Calculated properties

* MoZrTa2Si2 (Fmm2, #42): vdW-DF3-opt2 mean atomic volume 16.3 Å^3/atom
* Ta3Pt (Pm-3n, #223): r2SCAN meta-GGA mean atomic volume 17.2 Å^3/atom
* Nb3Mo (Fm-3m, #225): r2SCAN+SOC mean atomic volume 17.3 Å^3/atom
* VPt (Pm-3m, #221): DFT (PBEsol) mean atomic volume 14.6 Å^3/atom; vs measured: VPt (P4/mmm): volume 14.08 Å³/atom (diffraction)
* Ti2TaVC2 (Cm): MS-PBEl mean atomic volume 12.8 Å^3/atom
* L12 TiPt3: r2SCAN+rVV10 mean atomic volume 14.9 Å^3/atom; vs measured: volume 14.80 Å³/atom (diffraction)
* Sc2Ir3Ga (R-3m, #166): r2SCAN meta-GGA mean atomic volume 16.4 Å^3/atom
* mercury(II) cyanamide (I-42d, #122): DFT (PBEsol) mean atomic volume 16.0 Å^3/atom; vs measured: HgCN2 (P21/c): volume 15.25 Å³/atom (diffraction)